Benchmark for cubic perovskite KNiF3 (Pm-3m)

### Lattice constant a
| source | value | notes |
|---|---|---|
| measured | 4.015 Å | cubic perovskite |
| measured | 4.001 Å | cubic perovskite, 78 K |
| DFT (PBE) | 4.056 Å | calculated |

### Transverse speed of sound
| source | value | notes |
|---|---|---|
| measured | 3.382 km/s | perovskite, 298 K, Hill average of measured single-crystal constants, ultrasonic pulse |
| DFT (PBE) | 3.16 km/s | calculated |
| SevenNet-0 (machine-learned potential) | 2.952 km/s | calculated |

### Band gap
| source | value | notes |
|---|---|---|
| measured | 6.2 eV | cubic perovskite, approximate value |
| DFT (PBE) | 1.53 eV | calculated |
| DFT (PBEsol) | 1.24 eV | calculated |
| mBJ | 6.39 eV | calculated |
| HSEsol | 5.97 eV | calculated |
| vdW-DF-cx | 1.22 eV | calculated |
| r2SCAN meta-GGA | 3.16 eV | calculated |
| HSE06 hybrid DFT | 6.20 eV | calculated |
| DFT-LDA | 1.14 eV | calculated |
| PBE+U | 5.15 eV | calculated |
| PW91 | 1.53 eV | calculated |
| WC | 1.37 eV | calculated |
| RPBE | 1.52 eV | calculated |
| PBEsol+U | 4.83 eV | calculated |

### Shear modulus
| source | value | notes |
|---|---|---|
| measured | 45.6 GPa | VRH average of elastic constants of Rousseau et al. |
| SevenNet-0 (machine-learned potential) | 33.16 GPa | calculated |
| DFT (PBE) | 38.47 GPa | calculated |

### Bulk modulus
| source | value | notes |
|---|---|---|
| measured | 85.1 GPa | adiabatic |
| measured | 85.07 GPa | perovskite, 298 K, adiabatic, ultrasonic pulse |
| SevenNet-0 (machine-learned potential) | 69.74 GPa | calculated |
| DFT (PBE) | 75.52 GPa | calculated |

### Longitudinal speed of sound
| source | value | notes |
|---|---|---|
| measured | 6.049 km/s | cubic perovskite, 298 K, isotropic Hill average of measured single-crystal elastic constants, ultrasonic pulse |
| DFT (PBE) | 5.738 km/s | calculated |
| SevenNet-0 (machine-learned potential) | 5.473 km/s | calculated |